Calculated properties

DFT-PBEsol predicts that BiCl₆Cs₃ [Fm3̄m] has a mean atomic volume of 40.6 Å3/atom. In the lab, BiCl6Cs3 (C2/c) shows a volume of 36.04 Å³/atom (diffraction).